AgAlSnS4 [C2, #5] was studied in r2SCAN, where its hole effective mass mh* harmonically averaged over directions equals 1.373 m_0.

Within PET-MAD-S 1.6 (machine-learned potential), TaV2C2 [R-3m, #166] (+0.8% (11-20) biaxial strain) is found to have a total energy per atom referenced to zero strain of 2.426 meV atom⁻¹ and a mean biaxial stress (tension positive) of 4.260 GPa.

MgCdSSe [R3m, #160] (uniaxial [0001] strain of +0.75%) was studied in HSE06, where its computed Eg (direct) equals 2.158 eV, its total energy per atom referenced to zero strain equals 0.313 meV atom⁻¹ and its uniaxial tensile stress (negative in compression) equals 0.521 GPa.

CrCo8 [I4/mmm] was studied in HLE17, where its net spin moment equals 1.87 μB per atom.

Within PBEsol+DMFT, Ni2AgCu5 [C2/m] (+2% uniaxial strain along [001]) is found to have a max. long-lived d moment (PM state) of 0.222 Bohr magnetons, a largest instantaneous d-shell magnetic moment of 1.005 Bohr magnetons and a mass enhancement m*/m of 1.711.

Hf3PdCoAuAl3 [P-6, #174] was studied in PET-OMat-S (machine-learned potential), where its bulk modulus B equals 133 GPa.

When unstrained InS (orthorhombic, Pnnm) is measured, the electron mass is 0.4 m_e. InS [Pnnm, #58] (uniaxial [001] strain of +1%) was studied in PBEsol (remark: doubtful: it relaxed to a cell whose proportions differ from the given one's by over 8%), where its electron effective mass equals 0.24 m_0.

Ge9Sn [I-4, #82] (+1.6% (001) biaxial strain) was studied in PBEsol, where its mean atomic volume equals 24.5 Å3/atom.

Fe5Ir4 [I4/mmm, #139] was studied in PBEsol (remark: not the ground state), where its aggregate shear-wave velocity VS equals 3.118 km/s and its elastic-constant Debye temperature TD equals 446.9 K.

Pb2SnHgS4 [P2/m, #10] was studied in HSE06, where its density of states N(E) averaged over approximately EF ± 0.2 eV equals 0.043 states/eV per atom.

As measured, CdZn3O4 (alloy, P63mc) has a band gap of 2.46 eV (film, near-band-edge luminescence). CdZn3O4 [P-4m2, #115] was studied in HSE12, where its computed band gap Eg equals 2.30 eV.

Within r2SCAN, PdSiS [Pca21] is found to have a mean atomic volume of 16.4 Å3/atom.

PdGeS [Pca21, #29] was studied in mBJ, where its strong-absorption edge at α = 10 × 10⁴ cm⁻¹ equals 1.096 eV, its reflectance at 589 nm equals 52.31 %, its real refractive index (589 nm) equals 5.005, its 589 nm extinction coefficient equals 2.433, its real refractive index (193 nm) equals 1.458 and its 193 nm extinction coefficient equals 1.760.

Within r²SCAN+D3(BJ), Zr3SSe5 [Cm, #8] is found to have a computed band gap Eg of 0.70 eV.

Within HISS, GaB2NP2 [P3m1, #156] is found to have a mean atomic volume of 11.5 Å3/atom.

PtCu5Al4 [P3m1, #156] (-1.2% (0001) biaxial strain) was studied in SevenNet-l3i5 (machine-learned potential), where its total energy per atom referenced to zero strain equals 2.952 meV atom⁻¹ and its mean biaxial stress (tension positive) equals -2.966 GPa.